Crystal & Symmetry & Case & measured & Method & Remark & Average volume per atom [Å^3/atom] \\
\hline
Ba1 La1 Si2 Zn2 & P-3m1, No. 164 & under biaxial strain of +1% in the (0001) plane & - & SevenNet-l3i5 (machine-learned potential) & - & 24.9 \\
yavapaiite-type BaGeP$_2$O$_8$ & - & - & volume = 12.95 Å³/atom (293 K, diffraction) & HSE06 & - & 13.2 \\
Al1 Ba1 Sr1 Zn1 & R3m, No. 160 & - & - & LDA & - & 33.6 \\
zinc silicate (Zn$_2$SiO$_4$) & I-42d, No. 122 & - & Zn2SiO4 (R-3): volume = 12.52 Å³/atom (diffraction) & SOGGA11 & - & 11.9 \\
C1 Sc2 Zn1 Zr1 & P4/mmm, No. 123 & - & - & r2SCAN+SOC & - & 18.1 \\
Na2Mg2Si2O7 & P-31m & - & - & HSE06 & - & 10.7 \\
Br3 Cd1 & C2, No. 5 & - & - & PET-MAD-S 1.6 (machine-learned potential) & doubtful: it relaxed to a cell whose proportions differ from the given one's by over 8% & 35.1 \\
Al2 Mo1 Zn1 & I-4m2, No. 119 & - & - & LDA+SOC & - & 14.1 \\
chlorine (Cl) & Cmce, No. 64 & under 4 GPa pressure & Cl (Cmce) at ambient pressure: volume = 27.89 Å³/atom (55 K, diffraction) & BLYP+D3 & - & 23.1 \\
calcium orthostannate (Ca$_2$SnO$_4$) & Pbam, No. 55 & under 9 GPa pressure & Ca2SnO4 (Pbam) at ambient pressure: volume = 13.02 Å³/atom (diffraction) & vdW-DF3-opt1 & - & 12.2 \\
LiHfIrGe & F-43m & - & - & r2SCAN & - & 15.0 \\
AlB2-type yttrium diboride & - & - & volume = 12.12 Å³/atom (diffraction) & MACE-MPA-0 (machine-learned potential) & - & 11.9 \\
Al1 As1 Ga1 In2 N3 & Pm, No. 6 & - & - & HSE12s & - & 15.4 \\
Al3 Bi2 Ga1 P2 & R3m, No. 160 & under biaxial strain of +1.5% in the (0001) plane & - & r2SCAN+SOC & - & 26.5 \\
yttrium dialuminide (YAl$_2$) & P6/mmm, No. 191 & under biaxial strain of -1% in the (0001) plane & - & MS-B86bl & - & 21.1 \\
B1 P1 Ti2 & P6$_3$/mmc, No. 194 & - & - & OFR2 & - & 13.4 \\
rhombohedral bismuth & - & - & volume = 35.39 Å³/atom (diffraction) & r2SCAN & - & 36.7 \\
S6 Sn1 Ta1 V1 & P3m1, No. 156 & - & - & optPBE-vdW & - & 21.0 \\
Al1 N2 Sc1 & P4/mmm, No. 123 & under biaxial strain of +2.4% in the (001) plane & - & r2SCAN & - & 10.4 \\
BaAu2SiS3Se & P1 & - & - & PBEsol & - & 24.2 \\
Au1 Ni2 Pt3 & P4/mmm, No. 123 & under 5 GPa pressure & - & AM05 & - & 13.5 \\
NbRhCu4 & F-43m & at 3 GPa & - & r2SCAN & - & 12.5 \\
Sc4RuAg3 & P4/mmm & - & - & PBEsol & - & 18.4 \\
Al1 Ca2 O6 Ta1 & R-3, No. 148 & - & - & MS0 & - & 11.2 \\
Al3 Cu1 Ni1 Pt1 & P4mm, No. 99 & - & - & vdW-DF3-opt2 & - & 13.2 \\
Ag2 Br5 Cl1 Hf1 & Cm, No. 8 & - & - & rVV10 & - & 28.8 \\
Ag1 Ga2 Pt2 & P-3m1, No. 164 & - & - & AM05 & - & 17.0 \\
lanthanum sesquitelluride (La$_2$Te$_3$) & R-3c, No. 167 & - & - & PET-MAD-S 1.6 (machine-learned potential) & - & 41.5 \\
Na2 Pt1 S2 & Immm, No. 71 & - & - & PBEsol & - & 19.7 \\
Si2CGe & P3m1 & +1.6% biaxial strain in the (0001) plane & - & LDA & - & 15.0 \\
Al1 Ga1 Li1 Sc1 & Pmmm, No. 47 & - & - & SevenNet-l3i5 (machine-learned potential) & doubtful: it relaxed to a cell whose proportions differ from the given one's by over 8% & 17.4 \\
PbZnCd2Se2Te2 & Cm & - & - & PET-OMAD-S (machine-learned potential) & - & 30.3 \\